Computed values

With GFN1-xTB (tight binding), we obtain for Ru7Ir [Fmm2] a volume of 14.2 Å³ per atom.

Calculations on Tl2Te5 [I4/m] with r²SCAN yield a volume of 36.7 Å³ per atom.

Calculations on Cu2ZnSnS4 [I-4] (-4.5% uniaxial strain along [001]) with r²SCAN yield a volume of 19.6 Å³ per atom. Experiment gives unstrained Cu2ZnSnS4 (I-4) a volume of 20.02 Å³/atom (293 K, diffraction).

With MS1, we obtain for Ta2CO [P3m1] a volume of 13.6 Å³ per atom.

With r²SCAN, we obtain for Sn9Si [I-4] a volume of 33.5 Å³ per atom.

Calculations on In2AsBi [I-42d] with r²SCAN yield a volume of 33.1 Å³ per atom.

Calculations on SnSe2 [I-42d] with r²SCAN yield a volume of 32.5 Å³ per atom. In experiments on SnSe2 (P-3m1), the volume is 25.73 Å³/atom (diffraction).

With HISS+SOC, we obtain for Hg3BeS4 [P-43m] a volume of 21.9 Å³ per atom.

Calculations on Mn2As [P4/nmm] (+3% uniaxial strain along [100]) with r²SCAN yield a volume of 15.9 Å³ per atom. As measured, unstrained Mn2As (P4/nmm) has a volume of 14.86 Å³/atom (diffraction).

Calculations on SnZn2Mg3 [P4/mmm] with r²SCAN yield a volume of 19.5 Å³ per atom.

Calculations on AuIn2Sn2Sb [R-3m] with PET-OMAD-S (machine-learned potential) yield a volume of 25.0 Å³ per atom.

Calculations on VRuPt2 [P4/mmm] with PBEsol yield a volume of 13.9 Å³ per atom.

Calculations on Ga2Ag2LaSr [P-3m1] with r²SCAN yield a volume of 25.3 Å³ per atom.

Calculations on GeS2 [Fdd2] (-0.8% axial strain in the [010] direction) with r²SCAN yield a volume of 27.7 Å³ per atom. When unstrained GeS2 (Fdd2) is measured, the volume is 24.82 Å³/atom (diffraction).

Calculations on W2Ge [P-3m1] with r²SCAN yield a volume of 16.0 Å³ per atom.

With SevenNet-0 (machine-learned potential), we obtain for NbTi3Si2Ge2 [Pm] a volume of 15.6 Å³ per atom.

With HSE06, we obtain for Ga6Ru2CaLi3 [R3m] a volume of 16.9 Å³ per atom.

With LDA, we obtain for CuLa3N [P4/mmm] a volume of 22.6 Å³ per atom.

With HSE06, we obtain for CsNbBr6 [R-3m] a volume of 40.7 Å³ per atom.

With OFR2, we obtain for Ga2Cr [P6/mmm] a volume of 14.7 Å³ per atom.

With PET-OMAD-S (machine-learned potential), we obtain for Mo3AsP2 [R32] a volume of 14.6 Å³ per atom.

With HISS, we obtain for FeLiI4 [I-4] (remark: not the ground state) a volume of 42.1 Å³ per atom.

Calculations on BiLi2RbBr3Cl3 [P1] with r²SCAN yield a volume of 32.3 Å³ per atom.

Calculations on Pd2Ti [I4/mmm] with PBEsol yield a volume of 14.9 Å³ per atom.

With r²SCAN, we obtain for AuLa2Ca [R-3m] a volume of 37.3 Å³ per atom.

Calculations on SiCl4 [I-42m] with LDA yield a volume of 24.8 Å³ per atom.

With r2SCAN+D3(BJ), we obtain for HfAs2O6F2 [P-3m1] a volume of 14.7 Å³ per atom.

Calculations on Cd3Mg2S3Se2 [R3m] (biaxially strained by +3% in the (0001) plane) with PET-MAD-S 1.6+D3(BJ) (machine-learned potential) yield a volume of 26.1 Å³ per atom.

With MACE-MPA-0 (machine-learned potential), we obtain for Y6Si3Te2S [C2/m] a volume of 25.8 Å³ per atom.

Calculations on In2Te [R-3m] with SOGGA yield a volume of 28.7 Å³ per atom.

With optB88-vdW, we obtain for PdGeSi [I4mm] a volume of 17.2 Å³ per atom.

With BLYP, we obtain for Cu3Pt [Pm-3m] a volume of 13.6 Å³ per atom.